Task: estimate the MACE-MPA-0 (machine-learned potential) result for Sc₂InAlO₆ in R3.
Answer: lowest zone-centre optic mode frequency (negative when imaginary) 160.3 cm-1

Q: What does GGA-PBEsol give for InAlO₃ in R3c?
A: The CBM effective mass is 0.28 m0.

Task: estimate the GGA-PBE result for ZnS in P6₃/mmc.
Answer: mean atomic volume 17 A^3/atom
In experiments on ZnS (10-layer polytype, P63mc), the volume is 19.76 Å³/atom (diffraction).

Q: What does r²SCAN+D3(BJ) give for HfTiSe4 in P-3m1 (+2% uniaxial strain along [11-20])?
A: The mean atomic volume is 24 A^3/atom.